HSE06 with spin-orbit coupling where it matters, at 300 K predicts that Ba2O6SnW (#148) has a HSE06 density-of-states hole mass m_dh of 0.88 mₑ.

DFT-r2SCAN predicts that Al2B2Mn2Ni (#65) has a magnetic moment of 0.00 μB/atom.

linear response in r2SCAN predicts that MoTc2Si (P4/mmm) (spin-orbit: if heavy) has a λ_ep (r2SCAN, with any SOC correction) of 0.80.

DFT-HSE06 predicts that BaCdF7Ga (#15) has a volume per atom of 14.2 Å3/atom. Experimentally, it has a volume of 13.90 Å³/atom (293 K, diffraction).

r2SCAN+U gives Cr4GeO18Ti5 (#2) a volumetric mass density of 4.71 g cm⁻³ and an energy relative to competing phases of 20 meV per atom.

r2SCANh, of the electrons alone, at long wavelengths gives CuIr4Li5Sc4Sn5W (#82) a refraction index of 4.131 and a birefringence of 0.048.

DFT-r2SCAN predicts that Ti3MoC4 (I4/mmm) has a volumetric mass density of 5.91 g cm⁻³, an energy relative to competing phases of 42 meV per atom, an atomization energy per atom of 7.04 eV/atom and a N(E_F) of 0.28 per eV per atom.

DFT-r2SCAN predicts that Y5Cd2Bi (I4/mcm) has an E_f of -0.47 eV/atom.

DFT-r2SCAN predicts that AgAl4Cs3O8 (#2) (temperature: 300) has a max. principal κ_L (300 K, BTE, r2SCAN) of 1.91 W m-1 K-1, an average LTC at 300 K excluding isotope scattering, from r2SCAN Boltzmann transport calculations of 1.24 W m-1 K-1, a r2SCAN BTE 4ph share of heat-carrying phonon scattering at T = 300 K of 12.1 %, a Λ at κ_cum/κ_L = 0.5 (r2SCAN phonon BTE, 300 K) of 2.4 nm, an a-axis lattice thermal conductivity at 300 K (r2SCAN, phonon BTE) of 1.90 W m-1 K-1 and a b-axis lattice thermal conductivity at 300 K from the Boltzmann transport equation with r2SCAN of 0.49 W m-1 K-1.

DFT-r2SCAN gives Ge3N2O3 (#55) a volume per atom of 11.4 Å3/atom.

r2SCAN with the coupling to phonons predicts that HfNb5 (#164) has a Sommerfeld constant γ from r2SCAN of 61.72 mJ/(mol K²).

Boltzmann equation in PBEsol predicts that BeO (beryllium monoxide) (#216) (temperature: 300, grain: 20) has an average phonon thermal conductivity at 300 K from Boltzmann transport with the PBEsol functional of 426.15 W m-1 K-1, a smallest eigenvalue of κ_lat (PBEsol, phonon BTE, T = 300 K) of 426.15 W m-1 K-1, a ratio of highest to lowest directional lattice thermal conductivity at 300 K from the Boltzmann transport equation with PBEsol of 1.00, a PBEsol-BTE average phonon linewidth normalized by frequency at 300 K of 0.17 %, a coherence fraction κ_C/κ_L at 300 K (PBEsol, BTE) of 0.24 % and an orientation-averaged lattice thermal conductivity κ_lat including grain-boundary scattering (d = 20 nm, T = 300 K, PBEsol-BTE) of 62.88 W m-1 K-1. In experiments on BeO (P63mc), the thermal conductivity is 2.5 W/(cm K), or 250 W/(m K) (approximate).

r2SCAN, from the optical spectrum predicts that AlOs4Si3 (#123) (wavelength: 1240, thickness: 10) has a Drude plasma frequency of 6.14 eV.

a model fitted to full electron-phonon transport (PBEsol, on bands fitted to HSE06's) gives anatase titanium(IV) oxide (#141) an optimal orientation-averaged p-type S²σ from a model fitted to full e-ph matrix elements of 15 μW/(cm K²) and an optimized power factor S²σ for electron doping (directional mean, model calibrated on full matrix elements) of 16 μW/(cm K²).

DFT-r2SCAN gives CaGe2Ni (#63) a magnetic moment of 0.00 μB/atom.

DFT-HSE06 predicts that ordered Mg0.5Cd0.5Sb2 (#22) has a calculated E_g^dir of 1.28 eV.